DFT results

crystal; space group; case; expt.; method; remark; result
monoclinic InGaAl4Se6; Cm, No. 8; under +1.12% shear between [010] and [001]; -; BLYP+D3; -; hole conductivity effective mass (directional harmonic mean) 1.300 m_e
monoclinic TiMo3N4; P2/m, No. 10; (001) in-plane biaxial strain of +3%; -; DFT (r2SCAN); -; "maximum distance from Ti to its first-shell neighbors 2.173 Å; perpendicular strain ε⊥ along the (001) normal -1.519 %"
monoclinic BaNaBiTe3; P21/m, No. 11; -; -; PET-MAD-S 1.6 (machine-learned potential); without LO-TO splitting; highest phonon wavenumber at q = 0 (without LO–TO splitting) 167 1/cm
rhombohedral Pb3SnMgTe5; R3m, No. 160; under uniaxial strain of -3% in the [11-20] direction; -; DFT (r2SCAN); -; calculated smallest valence-to-conduction band gap at the same k-point 0.991 eV
orthorhombic ordered In0.6Al0.4P0.6Sb0.4; Imm2, No. 44; under uniaxial strain of -0.5% in the [100] direction; -; hybrid DFT (HSE06); -; calculated smallest valence-to-conduction band gap at the same k-point 1.175 eV
Pt2Mo-type VNi2; Immm; -; volume = 11.57 Å³/atom (diffraction); DFT (r2SCAN); -; volume per atom 11 Å3/atom
tetragonal ordered Hg0.5Zn0.5Se; P-4m2, No. 115; ordering with Pm symmetry, 67% of pairs unlike; -; Stillinger-Weber (force field); -; energy difference ΔE with respect to the R3m ordered configuration -7.036 meV atom⁻¹
orthorhombic Si2CP4; Aea2, No. 41; under +1.8% shear between [010] and [100]; -; DFT (PBEsol); -; calculated band-gap energy 0.0 eV